Simulation summary

At the PBEsol+D3(BJ) level, Cd3 Se1 Te2 (#156) (external pressure of 4.5 GPa) shows a mean atomic volume of 28.5 Å³/atom.
According to HSE06@PBE, ordered GeS0.5Te0.5 (#8) (under biaxial strain of -3% in the (100) plane, other dimensions fixed) (remark: doubtful: the step to a band edge, which was taken from another method's bands, may not hold here) has a calculated minimum direct band gap of 0.507 eV.
According to DFT-PBE, fcc titanium (-3% isotropic strain within the (110) plane) has a mean atomic volume of 16.8 Å³/atom. Experiment gives unstrained Ti (P63/mmc) a volume of 17.64 Å³/atom (diffraction).
At the DFT-PBEsol level, Ca2 Ni1 O6 Ti1 (#123) (remark: doubtful) shows a D(E) averaged from about 0.2 eV below to about 0.2 eV above EF of 0.391 states/eV per atom.
At the DFT-PBEsol level, ordered Sc0.5In0.5N (#166) (external pressure of 6 GPa) shows a lattice parameter along the a axis of 3.219 Å, a length of lattice vector c of 15.39 Å, a ρ of 6.775 g cm⁻³, a mean distance to the closest neighbouring atom of 2.239 Å, a smallest first-neighbour distance of nitrogen of 2.220 Å and a first-shell N bond distance (max.) of 2.297 Å.
According to DFT (r2SCAN), Mg2 Pb1 Se1 Te2 (#44) (+2% uniaxial strain parallel to [010]) has a strain-induced change in total energy of 0.937 meV atom⁻¹ and a stress along the uniaxial loading direction (positive for tension) of 0.415 GPa.
At the DFT (LDA) level, N3 V1 Zr2 (#164) (in the Zr2NbN3 lattice) shows a D(E) averaged from about 0.2 eV below to about 0.2 eV above EF of 0.560 states/eV per atom and a largest on-site spin moment of 0.000 μ_B.
At the DFT-PBE level, LiBeAs (P4/nmm) (+1.5% biaxial strain in the (110) plane) shows a mean atomic volume of 14.7 Å³/atom. Experiment gives unstrained LiBeAs (P4/nmm) a volume of 14.57 Å³/atom (diffraction).
At the DFT-PBEsol level, In3AlP3Sb (Pmm2) shows a mean atomic volume of 26.2 Å³/atom.
At the DFT-PBE level, MnWAl2 (P4/mmm) (on the lattice of MnFeAl2) shows a D(E) averaged from about 0.2 eV below to about 0.2 eV above EF of 0.847 states/eV per atom, an average Fermi velocity of 3.660 10⁵ m/s, a spin polarisation of the electronic states near the Fermi level of -23.30 % and a largest on-site spin moment of 2.332 μ_B.
According to MACE-MPA-0 (machine-learned potential), La2 O9 Sc2 Y2 (#156) has a mean atomic volume of 13.9 Å³/atom.
At the DFT-PBEsol level, Fe2 Mn1 Ni9 (#65) shows a ΔEf of -0.09 eV per atom.
At the DFT-PBE level, Al1 C2 Mg1 Ni6 (#123) (+1.5% isotropic strain within the (001) plane) shows a mean atomic volume of 11.2 Å³/atom.
At the DFT (LDA) level, C1 Hf1 N1 Zr1 (#160) shows a D(E) averaged from about 0.2 eV below to about 0.2 eV above EF of 0.236 states/eV per atom and an average Fermi velocity of 8.537 10⁵ m/s.
According to EAM (force field), palladium (#229) (remark: doubtful: the cell is unstable against strain in DFT) has an incompressibility of 196 GPa. Experiment gives Pd (Fm-3m) a bulk modulus of 193 GPa (compressibility).
At the PBE0@PBE level, CdZnTe2 (P3m1) (+1.5% uniaxial strain along [11-20]) shows a calculated band gap Eg of 2.22 eV.
According to GW (G0W0 from PBE), zinc-blende AlAs (F-43m) (+0.75% biaxial strain in the (001) plane) has a calculated band gap Eg of 1.97 eV. Experiment gives unstrained AlAs (F-43m) a band gap of 2.17 eV (298 K).
At the EAM (force field) level, Cu1 Zr1 (#8) (+2.4% isotropic strain within the (100) plane) (remark: doubtful: it relaxed to a cell whose proportions differ from the given one's by over 8%) shows a strain-induced change in total energy of 10.40 meV atom⁻¹ and a half-trace of the in-plane stress tensor (compression negative) of 3.905 GPa.
According to DFT-PBE, Ag1 K2 S4 Sb1 (#70) has a ΔEf of -0.60 eV per atom.
According to DFT-PBEsol, Al1 B3 N3 P1 (#8) (+1% isotropic strain within the (001) plane) has a lattice parameter along the a axis of 12.34 Å, a unit cell dimension b of 2.816 Å, a length of lattice vector c of 4.873 Å, a ρ of 2.740 g cm⁻³, a mean distance to the closest neighbouring atom of 1.578 Å and a smallest first-neighbour distance of nitrogen of 1.395 Å.
At the r²SCAN+rVV10 level, 1T-titanium(IV) sulfide shows a calculated minimum direct band gap of 0.638 eV.
At the hybrid DFT (HSE06) level, PZT 50/50 (#99) (under biaxial strain of -3% in the (001) plane, other dimensions fixed) shows a calculated band gap Eg of 3.69 eV.
At the PET-OMAD-S (machine-learned potential) level, Cr3Si-type Nb3Pt (+1.5% isotropic strain within the (111) plane) shows a strain-induced change in total energy of 5.851 meV atom⁻¹ and a half-trace of the in-plane stress tensor (compression negative) of 3.659 GPa.
At the DFT (LDA) level, Al3 Co1 (#123) (+1.6% isotropic strain within the (001) plane) shows a D(E) averaged from about 0.2 eV below to about 0.2 eV above EF of 0.492 states/eV per atom, an average Fermi velocity of 5.372 10⁵ m/s, a strain-induced change in total energy of 5.314 meV atom⁻¹ and a half-trace of the in-plane stress tensor (compression negative) of 3.403 GPa.
According to DFT (LDA), Co2Te3 (R-3) (remark: doubtful) has a mean atomic volume of 19.4 Å³/atom.
At the vdW-DF-cx level, lithium iridate (#12) (+2% uniaxial strain parallel to [001]) shows a net magnetic moment μ of 0.17 μ_B/atom.
At the DFT (r2SCAN) level, Cr1 N2 Zr1 (#123) (under biaxial strain of +2.25% in the (001) plane, other dimensions fixed) shows a net magnetic moment μ of 0.82 μ_B/atom.
According to DFT-PBEsol, Bi1 Mn2 O6 Sb1 (#146) (+1.5% isotropic strain within the (0001) plane) has a mean atomic volume of 12.3 Å³/atom.
According to PBE+D3(BJ), ZrSeTe (P3m1) has an incompressibility of 32 GPa.
According to MACE-MPA-0 (machine-learned potential), Ca2 Cr1 Mo1 O8 (#119) has a mean atomic volume of 14.9 Å³/atom.
At the SCAN level, lithium arsenide (#225) shows a mean atomic volume of 14.0 Å³/atom. In the lab, Li3As (P63/mmc) shows a volume of 16.27 Å³/atom (diffraction).
According to DFT-PBEsol, a 2D slab of germanium(II) oxide has an ionization energy of 5.59 eV.